First-principles data

Within DFT (PBE), GaAl2N3 in Cm (+3.6% biaxial strain in the (001) plane) is found to have a lattice constant a of 11.99 Å, a lattice constant b of 3.273 Å, a lattice constant c of 7.314 Å, a density of 3.980 g/cm³, a mean distance to the nearest neighbour of 1.933 Å and a shortest distance from Ga to its first shell of neighbours of 1.974 Å.

Within DFT (PBE), MgScAlO4 in R3m, No. 160 (ε_biax = +0.5% in the (0001) plane) is found to have a lattice constant a of 3.285 Å, a lattice constant c of 24.96 Å, a density of 3.421 g/cm³, a mean distance to the nearest neighbour of 1.946 Å, a shortest distance from Al to its first shell of neighbours of 1.861 Å and a longest distance from Al to its first shell of neighbours of 1.897 Å.

Within DFT (PBEsol), TaNbN2 in P321 (-0.75% uniaxial strain along [1-100]) is found to have a lattice constant a of 5.160 Å, a lattice constant c of 5.796 Å, a density of 11.19 g/cm³, a mean distance to the nearest neighbour of 2.071 Å, a shortest distance from Nb to its first shell of neighbours of 2.036 Å and a longest distance from Nb to its first shell of neighbours of 2.160 Å.

Within DFT (r2SCAN), Si2GeP4 in P2_1/m, No. 11 (+4.5% [001] uniaxial strain) is found to have a lattice constant a of 9.668 Å, a lattice constant b of 3.668 Å, a lattice constant c of 10.27 Å, a density of 2.678 g/cm³, a mean distance to the nearest neighbour of 2.259 Å and a shortest distance from Ge to its first shell of neighbours of 2.330 Å.

Within DFT (PBEsol), Hf2GeSiO8 in I-4 (+0.8% biaxial strain in the (001) plane) is found to have a lattice constant a of 4.818 Å, a lattice constant c of 10.34 Å, a density of 8.108 g/cm³, a mean distance to the nearest neighbour of 1.794 Å, a shortest distance from Ge to its first shell of neighbours of 1.778 Å and a longest distance from Ge to its first shell of neighbours of 1.778 Å.

Within DFT (PBEsol), Hf2Zr2C3N in R-3m, No. 166 is found to have a lattice constant a of 3.265 Å, a lattice constant c of 31.95 Å, a density of 9.957 g/cm³ and a mean distance to the nearest neighbour of 2.279 Å.

Fe2V4O13 in Fmmm was studied in PBE+U, where its lattice constant a equals 3.729 Å, its lattice constant b equals 11.87 Å and its lattice constant c equals 21.40 Å.

Within DFT (PBEsol), MgCdSn2O6 in R3, No. 146 (under 10 GPa) is found to have a lattice constant a of 5.324 Å, a lattice constant c of 13.93 Å, a density of 6.851 g/cm³, a mean distance to the nearest neighbour of 2.035 Å, a shortest distance from O to its first shell of neighbours of 2.017 Å and a longest distance from O to its first shell of neighbours of 2.157 Å.

Within DFT (r2SCAN), CoNiGe2 in Pmn2_1, No. 31 is found to have a lattice constant a of 3.381 Å, a lattice constant b of 5.222 Å, a lattice constant c of 5.914 Å, a density of 8.361 g/cm³, a mean distance to the nearest neighbour of 2.317 Å and a shortest distance from Co to its first shell of neighbours of 2.330 Å.

Ta2O5 in Cm (+4.5% uniaxial strain along [001]) was studied in DFT (PBE), where its lattice constant a equals 12.78 Å, its lattice constant b equals 7.030 Å, its lattice constant c equals 7.533 Å, its density equals 7.776 g/cm³, its mean distance to the nearest neighbour equals 1.947 Å and its shortest distance from Ta to its first shell of neighbours equals 1.845 Å. In experiments on unstrained Ta2O5 (rhombic), the density is 8.2 g/cm³.

Within DFT (PBE), RuCo2NiSi8 in C2/m, No. 12 (under 3 GPa) is found to have a lattice constant a of 12.78 Å, a lattice constant b of 3.799 Å, a lattice constant c of 6.650 Å, a density of 5.240 g/cm³, a mean distance to the nearest neighbour of 2.312 Å and a shortest distance from Ni to its first shell of neighbours of 2.325 Å.

CuGaSe2 in Pmn21 (+2% biaxial strain in the (100) plane) was studied in DFT (LDA), where its lattice constant a equals 3.874 Å, its lattice constant b equals 7.954 Å, its lattice constant c equals 5.620 Å, its density equals 5.585 g/cm³, its mean distance to the nearest neighbour equals 2.369 Å and its shortest distance from Ga to its first shell of neighbours equals 2.357 Å. As measured, unstrained CuGaSe2 (chalcopyrite, I-42d) has a density of 5.45 g/cm³.

Within DFT (PBEsol), In2AlGaO6 in Cm, No. 8 (ε_biax = -1.6% in the (001) plane) is found to have a lattice constant a of 11.88 Å, a lattice constant b of 3.118 Å, a lattice constant c of 6.009 Å, a density of 6.333 g/cm³, a mean distance to the nearest neighbour of 1.923 Å and a shortest distance from Ga to its first shell of neighbours of 1.821 Å.

Fe3Ni2 in P4/mmm, No. 123 (ε_biax = +2.4% in the (001) plane) was studied in DFT (PBE), where its lattice constant a equals 2.556 Å, its lattice constant c equals 17.82 Å, its density equals 8.124 g/cm³, its mean distance to the nearest neighbour equals 2.520 Å, its shortest distance from Ni to its first shell of neighbours equals 2.510 Å and its longest distance from Ni to its first shell of neighbours equals 2.556 Å.

Sb2V2P3Cl3 in Pmm2, No. 25 (under 1.5 GPa) was studied in DFT (PBEsol), where its lattice constant a equals 3.341 Å, its lattice constant b equals 8.954 Å, its lattice constant c equals 6.938 Å, its density equals 4.357 g/cm³, its mean distance to the nearest neighbour equals 2.364 Å and its shortest distance from Sb to its first shell of neighbours equals 2.634 Å.

GeSiCSn in Pmm2 (at 10 GPa) was studied in DFT (PBEsol), where its lattice constant a equals 3.072 Å, its lattice constant b equals 3.975 Å, its lattice constant c equals 5.349 Å, its density equals 5.883 g/cm³, its mean distance to the nearest neighbour equals 2.055 Å and its shortest distance from C to its first shell of neighbours equals 1.846 Å.

Sr2CuO2Br2 in I4/mmm, No. 139 was studied in PBE+D3(BJ), where its lattice constant a equals 3.992 Å, its lattice constant c equals 17.09 Å, its density equals 5.250 g/cm³ and its mean distance to the nearest neighbour equals 2.479 Å. In the lab, it shows a = 3.991, c = 17.136 Å (single crystal, single-crystal X-ray diffraction).

Na2CaNI in P4/mmm, No. 123 was studied in DFT (PBE), where its lattice constant a equals 4.960 Å, its lattice constant c equals 4.739 Å, its density equals 3.232 g/cm³ and its mean distance to the nearest neighbour equals 2.626 Å.

ZrRuNiSi2 in I-4m2, No. 119 was studied in DFT (PBE), where its lattice constant a equals 3.836 Å, its lattice constant c equals 9.988 Å, its density equals 6.939 g/cm³ and its mean distance to the nearest neighbour equals 2.457 Å.

Gd3CoPd2Ga3 in P-6, No. 174 was studied in PBE+U, where its lattice constant a equals 7.308 Å and its lattice constant c equals 3.838 Å.

Within DFT (PBEsol), AgCu2Sn in Amm2, No. 38 (ε_biax = +2% in the (100) plane) is found to have a lattice constant a of 4.283 Å, a lattice constant b of 5.777 Å, a lattice constant c of 10.16 Å, a density of 9.347 g/cm³, a mean distance to the nearest neighbour of 2.673 Å and a shortest distance from Ag to its first shell of neighbours of 2.688 Å.

Sr2TiNbO6 in P4/mmm, No. 123 was studied in DFT (PBEsol), where its lattice constant a equals 3.963 Å, its lattice constant c equals 7.918 Å, its density equals 5.501 g/cm³ and its mean distance to the nearest neighbour equals 2.124 Å.

Ta2W3C2N3 in P3m1, No. 156 was studied in DFT (PBEsol), where its lattice constant a equals 2.908 Å, its lattice constant c equals 14.22 Å, its density equals 15.62 g/cm³, its mean distance to the nearest neighbour equals 2.187 Å, its shortest distance from N to its first shell of neighbours equals 2.174 Å and its longest distance from N to its first shell of neighbours equals 2.247 Å.

Within DFT (PBEsol), Ga4NPAs2 in Amm2 is found to have a lattice constant a of 3.764 Å, a lattice constant b of 7.539 Å, a lattice constant c of 10.65 Å, a density of 5.204 g/cm³ and a mean distance to the nearest neighbour of 2.194 Å.

Within DFT (PBE), AuInSeTe in R3m, No. 160 is found to have a lattice constant a of 4.533 Å, a lattice constant c of 21.68 Å, a density of 6.693 g/cm³, a mean distance to the nearest neighbour of 2.718 Å, a shortest distance from Au to its first shell of neighbours of 2.650 Å and a longest distance from Au to its first shell of neighbours of 2.650 Å.

Mg5Au in R32, No. 155 was studied in DFT (PBEsol), where its lattice constant a equals 5.298 Å, its lattice constant c equals 14.64 Å, its density equals 4.457 g/cm³ and its mean distance to the nearest neighbour equals 3.002 Å.

CrTiNbN3 in P3m1, No. 156 (ε_biax = -1% in the (0001) plane) was studied in DFT (PBEsol), where its lattice constant a equals 2.974 Å, its lattice constant c equals 7.299 Å, its density equals 6.971 g/cm³, its mean distance to the nearest neighbour equals 2.079 Å, its shortest distance from N to its first shell of neighbours equals 2.043 Å and its longest distance from N to its first shell of neighbours equals 2.185 Å.

Cd4SSeTe2 in P3m1, No. 156 (+2% [0001] uniaxial strain) was studied in DFT (PBEsol), where its lattice constant a equals 4.376 Å, its lattice constant c equals 14.68 Å, its density equals 5.565 g/cm³, its mean distance to the nearest neighbour equals 2.667 Å, its shortest distance from Cd to its first shell of neighbours equals 2.534 Å and its longest distance from Cd to its first shell of neighbours equals 2.834 Å.

Within DFT (PBEsol), TaW2Mo3 in Pm, No. 6 (+1.5% [100] uniaxial strain) is found to have a lattice constant a of 2.784 Å, a lattice constant b of 4.442 Å, a lattice constant c of 7.710 Å, a density of 14.57 g/cm³, a mean distance to the nearest neighbour of 2.701 Å and a shortest distance from Mo to its first shell of neighbours of 2.676 Å.

In4PSb3 in Pmm2, No. 25 was studied in DFT (r2SCAN), where its lattice constant a equals 4.518 Å, its lattice constant b equals 9.068 Å, its lattice constant c equals 6.378 Å, its density equals 5.437 g/cm³ and its mean distance to the nearest neighbour equals 2.705 Å.

Within PBE+U, RuCo5O8 in Cm, No. 8 is found to have a lattice constant a of 10.28 Å, a lattice constant b of 5.950 Å, a lattice constant c of 6.029 Å and a β of the conventional cell of 124.1 °.

HfPtSe4 in C2/m, No. 12 (ε_biax = +3.6% in the (100) plane) was studied in PBE+D3(BJ), where its lattice constant a equals 12.92 Å, its lattice constant b equals 3.848 Å, its lattice constant c equals 6.349 Å, its density equals 8.132 g/cm³, its mean distance to the nearest neighbour equals 2.590 Å and its shortest distance from Se to its first shell of neighbours equals 2.570 Å.